According to PBEsol+SOC, the cesium scandium manganese bromide CsScMnBr₆ (P312) has a largest single-site spin moment (m_max) of 4.409 Bohr magnetons and a largest single-atom μ_orb (magnitude) of 0.012 Bohr magnetons.
According to PBEsol, a Na dopant on a Ca site in CaCu₂Zn₃ intermetallic (P6/mmm) (1 of 6 replaced) has a density of states within about 0.4 eV of the Fermi energy of 0.431 states/eV per atom.
According to optB88-vdW, the (112̄0) facet of lutetium copper silicide LuCuSi (P6₃/mmc) (6.1 Å thick) has a density of states within about 0.2 eV of the Fermi energy of 0.831 states/eV per atom.
At the PBEsol+DMFT level, the titanium iridium germanide Ti₆IrGe₂ (P6̄2m) shows a maximum PM-phase persistent d-shell moment of 0.221 Bohr magnetons and a max. instantaneous d moment of 1.663 Bohr magnetons.
At the PET-OMat-S (machine-learned potential) level, Au substituting for Ti in δ′-Ti2N (I41/amd) (1 in 20) shows a ΔE_sub of 3.39 eV.
According to HSE06, a neutral Sb self-interstitial in AlIn₃P₂Sb₂ (Fmm2) (32-atom supercell) has a computed maximum bandgap in the neighbourhood of the Fermi energy of 0.602 eV and a computed electronic gap between occupied and empty levels of 0.000 eV.
According to HSE06, a neutral Nb vacancy (10-fold site) in a sheet of niobium selenide Nb₃Se₂ (45-atom supercell) has a density of states within about 0.4 eV of the Fermi energy of 0.319 states/eV per atom.
According to GW (G0W0@r²SCAN), a Ga dopant on a Bi site in bismuth tantalum oxide BiTaO₄ (Pnc2) (1 of 4 replaced) has a computed maximum bandgap in the neighbourhood of the Fermi energy of 4.466 eV and a computed electronic gap between occupied and empty levels of 4.466 eV. When undoped BiTaO4 (P-1) is measured, the band gap is 3.06 eV (powder, UV-vis diffuse reflectance).
At the r2SCAN level, a neutral H interstitial in InSeS (P21/c) (24-atom cell) shows a displacement d_max of the most displaced host atom of 0.466 angstrom.
According to EV93, the (100) surface of Ag3Te (I4/mmm) (6.4 Å film) has a work function of 4.00 eV.
At the r2SCAN level, the (100) facet of VRh intermetallic (Cmmm) (11.5 Å thick) shows a density of states within about 0.2 eV of the Fermi energy of 1.083 states/eV per atom.
At the r²SCAN+D3(BJ)+SOC level, the (110) facet of Pd₄AuSn intermetallic (C2/m) (7.1 Å thick) (remark: doubtful) shows a density of states within about 0.2 eV of the Fermi energy of 0.477 states/eV per atom.
According to r²SCAN+SOC, a Pd dopant on a Pt site (site 2 of 2) in PtSi₃As₂ (P1) (1 of 6 replaced) (remark: doubtful: it includes the strain energy of another functional's geometry) has a ΔE_sub of 0.94 eV.
At the MACE-MPA-0 (machine-learned potential) level, a neutral S vacancy in Mo3InS3 (P63/m) (28-atom cell, from the pure elements) shows an energy of formation of 3.10 eV.
According to r2SCAN, a Fe dopant on an Au site in δ-SnAu (P6₃/mmc) (1 of 16 replaced) has a ΔE_sub of 0.82 eV.
According to BEEF-vdW, Mg₆ZnGa intermetallic (Amm2) has a density of states within about 0.4 eV of the Fermi energy of 0.385 states/eV per atom.